Computed values

According to r²SCAN, TiRuSi in Pnma has a V/N of 14.4 Å^3/atom. When TiRuSi (Ima2) is measured, the volume is 14.16 Å³/atom (diffraction).
According to r²SCAN, Sr2Nd4Y2Bi4O6Te in I4mm has a V/N of 24.3 Å^3/atom.
At the GGA-PBEsol level, Ra2Pd2Au in Cmce shows a V/N of 26.7 Å^3/atom.
At the r2SCAN+rVV10 level, TaNbAs2 in Imm2 shows a V/N of 17.3 Å^3/atom.
At the r²SCAN level, Sr2SnO4 in P42/ncm shows a V/N of 14.9 Å^3/atom.
At the r²SCAN level, CaWO4 in P2/c shows a V/N of 12.7 Å^3/atom. When CaWO4 (I41/a) is measured, the volume is 13.03 Å³/atom (diffraction).
At the r2SCAN+U level, LaCu3Ga4O12 in Im-3 shows a V/N of 9.9 Å^3/atom.
At the GGA-PBEsol level, Pa3Ge in Pm-3m shows a V/N of 21.6 Å^3/atom.
According to r2SCAN+U, GaCrVO4Br in C2/m has a V/N of 13.3 Å^3/atom.
At the r²SCAN level, SrB3C3 clathrate shows a V/N of 8.3 Å^3/atom.
According to r²SCAN, Fe5O8 in F-43m has a V/N of 11.1 Å^3/atom.
At the r²SCAN level, Sc2C3 in I-43d shows a V/N of 11.3 Å^3/atom.
At the r²SCAN level, ScBeSi in P63/mmc shows a V/N of 15.1 Å^3/atom.
According to r2SCAN+rVV10, AgSi2P3 in Imm2 has a V/N of 19.2 Å^3/atom.
At the r2SCAN+rVV10 level, Mg3Cd5Se16 in R-3 shows a V/N of 23.6 Å^3/atom.
At the r²SCAN level, In4S3 in P2/m shows a V/N of 27.3 Å^3/atom.